Task: estimate the r²SCAN result for a (102)-oriented surface of Sn2CdBeAs4 [I-42m].
Answer: adsorption energy of whole CO2 in r2SCAN -0.17 eV

Task: estimate the r²SCAN result for CuMnAs [Pnma].
Answer: formation energy -0.25 eV/atom

Task: estimate the BEEF-vdW, on RPBE's structures result for a (110)-oriented surface of WSi [P4/nmm] (slab: large).
Answer: adsorption energy of CO by BEEF-vdW -1.65 eV

Task: estimate the r2SCAN+rVV10 result for a (10-11)-oriented surface of Mg2SrSb2 [P-3m1].
Answer: ionization energy 4.02 eV

Task: estimate the HSE06 result for double perovskite AlSr2SbO6.
Answer: computed least direct gap 4.24 eV, computed band gap with spin-orbit coupling 4.24 eV, density 5.97 g/cm³ and energy above competing phases -3 meV/atom

Task: estimate the r²SCAN result for a (100)-oriented surface of NbCaF6 [R-3m].
Answer: ionization energy 4.24 eV

Q: What does r²SCAN give for Sn2Pt3Sb4 [Pm]?
A: The volume is 23.7 Å³/atom.

Task: estimate the r2SCAN+rVV10 result for Ca2Nb2O7 [Fd-3m].
Answer: formation energy -3.21 eV/atom
In the lab, Ca2Nb2O7 (P21) shows a formation enthalpy of -3346 kJ/mol, or -3.153 eV/atom (298.15 K).

Q: What does r²SCAN give for a (112)-oriented surface of D022 TlPd3?
A: The surface energy is 1.14 J/m2.

Q: What does r²SCAN give for PtNd2Si2 [C2/m]?
A: The volume is 22.6 Å³/atom.

Q: What does r2SCAN+rVV10 give for orthorhombic SiP2 [Pbam]?
A: The net magnetic moment is 0.00 μB/atom.

Task: estimate the r²SCAN result for a (001)-oriented surface of NbTiB2 [Amm2].
Answer: adsorption energy of whole NH3 in r2SCAN -1.08 eV

Task: estimate the r²SCAN result for B2 RhSc [Pm-3m].
Answer: formation energy -1.07 eV/atom
In experiments on it, the formation enthalpy is -189 kJ/mol.

Q: What does r²SCAN give for the neutral Vac_C defect in WTi4C5 [R-3m]?
A: The change of the net moment by a vacancy is 0.00 μB.

Task: estimate the HSE06 result for MgLi2SiO4 [Pc].
Answer: computed band gap 6.96 eV

Task: estimate the HSE06 result for olivine-type SmNaGeO4 (remark: 4f levels left out).
Answer: computed least direct gap 5.54 eV

Task: estimate the HSE06 result for Tm2O2CN2 [P-3m1] (remark: 4f levels left out).
Answer: computed band gap 5.27 eV

Q: What does r²SCAN give for Mg6SeS5 [C2/m]?
A: The static permittivity that screens a point charge is 15.3.

Q: What does r²SCAN give for Bi2Sr [P21/m]?
A: The computed band gap is 0.00 eV.

Q: What does G0W0@r2SCAN (with r2SCAN's spin-orbit coupling added) give for Pb2IBrF2 [P4/nmm]?
A: The computed least direct gap by G0W0 with spin-orbit coupling is 3.20 eV and the computed excess of the least direct gap over the band gap by G0W0 with spin-orbit coupling is 0.00 eV.

Task: estimate the r²SCAN result for NdThPd6 [P4/mmm].
Answer: density 11.57 g/cm³, energy above competing phases -9 meV/atom and states at Fermi level 0.14 per eV per atom

Q: What does r²SCAN give for ScTi7Al24 [P4/mmm]?
A: The density is 3.36 g/cm³, the energy above competing phases is 26 meV/atom, the cohesive energy is 4.26 eV/atom and the states at Fermi level is 0.42 per eV per atom.

Q: What does HSE06 give for Cd2GeS4 [I-4]?
A: The computed band gap is 2.80 eV.

Task: estimate the r²SCAN result for ErB2C2 [P4/mbm].
Answer: shear modulus 135 GPa and Young's modulus 328 GPa

Task: estimate the HSE06 result for Ru15BeC64O64 [C2/m].
Answer: computed band gap with spin-orbit coupling 0.98 eV

Q: What does r2SCAN, averaged at 300 K, over all directions give for TiMgN2 [R-3m]?
A: The mean hole mass is 0.49 mₑ.

Task: estimate the r²SCAN result for Ga2CuTe4 [I-4].
Answer: volume 29.3 Å³/atom

Task: estimate the HSE06 result for wolframite-type MoMnO4.
Answer: volume 11.4 Å³/atom
Measurements on MoMnO4 (C2/m) find a volume of 14.23 Å³/atom (diffraction).

Q: What does the study of adsorption in the RPA (on RPBE's orbitals and r2SCAN's structures) give for the (100) surface of Ag2NiF4 [P21/c] (sites: 1)?
A: The adsorption energy of CO in the RPA is -0.17 eV.

Task: estimate the G0W0@r2SCAN result for DyTlTe4 [P4/nbm] (remark: 4f levels left out).
Answer: computed band gap by G0W0 0.74 eV

Q: What does r²SCAN give for a (130)-oriented surface of CuYBaTe3 [Cmcm]?
A: The ionization energy is 4.22 eV.

Q: What does LDA give for Ta7Co6 [R-3m] (compare: mixture)?
A: The volume in LDA is 13.50 Å³ per atom, the formation energy in LDA is -0.317 eV per atom and the largest moment on an atom in LDA is 0.00 μB.